NV⁻ in 3C-SiC at (+1, +1, 0)% strain, 1% ¹³C and 3.5% ²⁹Si by r²SCAN hyperfine tensors → expected number of nuclear memories per defect 0.642
Tm2SiI2 in R-3m by rev-vdW-DF2 → cell volume per atom 30.8 Å³ per atom
ringwoodite (Mg2SiO4) by r2SCAN → formation enthalpy -3.02 eV/atom [measured: formation enthalpy -2130 kJ/mol (298.15 K)]
zinc-blende ZnO by r²SCAN+rVV10 → density 5.78 g cm⁻³, E_compound − E_competing phases 9 meV/atom, energy of cohesion 3.92 eV/atom [measured: ZnO (P63mc): cohesive energy 3.78 eV per atom (printed per chemical bond, four bonds per atom pair); ZnO (hexagonal (6mm), P63mc): density 5.68 g/cm³ (single crystal)]
three-coordinated nitrogen in 6-nm-thick HfO2 on top of 1.28-nm-thick SiO2 by HSE06 trap levels in a Markov noise model with charge-sheet steps → log10 RTS noise [µV] 2.59
Cd2SCl2 in I-42d by mBJ → calculated TB-mBJ direct–fundamental bandgap difference ΔEg 0.00 eV
IrRuCaSi2 in I-4m2 by r2SCAN → cell volume per atom 16.8 Å³ per atom
orthorhombic perovskite SnCdO3 by HSE06 → calculated Eg 2.64 eV [measured: band gap 3.0 eV (powder)]